Computed values

Compound; Space group; System; Method; Volume per atom [Å3/atom]; experimental value
Ir2Co4AlGa5; I4/mmm; -; r²SCAN+rVV10; 12; -
InGa2As2Sb; P3m1, #156; -; WC; 27; -
gold arsenide AuAs; Cmcm, #63; -; PET-OMAD-S (machine-learned potential); 21; -
CuBiO2; C2/m; -; PBEsol; 17; -
strontium calcium ruthenium hydride SrCaRuH6; F-43m, #216; -; r2SCAN; 11; -
ordered Cd0.75Zn0.25Se; P3m1, #156; -; r2SCAN; 27; -
rutile-type iridium dioxide; -; -1.5% strain applied along the [001] axis; r2SCAN; 11; unstrained IrO2 (P42/mnm): volume 10.68 Å³/atom (diffraction)
TaAu intermetallic; Cmcm, #63; -; PET-OMat-S (machine-learned potential); 18; -
FeCoNi4 intermetallic; Pmm2, #25; -; HSE06; 11; -
BaPdInAl2 intermetallic; I4mm, #107; -; r²SCAN+SOC; 24; -
ordered Mg0.5Zn0.5Se0.75S0.25; C2, #5; -; PET-OMat-S (machine-learned potential); 24; -
cubic barium silicide; -; +0.5% strain applied along the [001] axis; vdW-DF3-opt2; 25; unstrained BaSi2 (P-3m1): volume 25.20 Å³/atom (diffraction)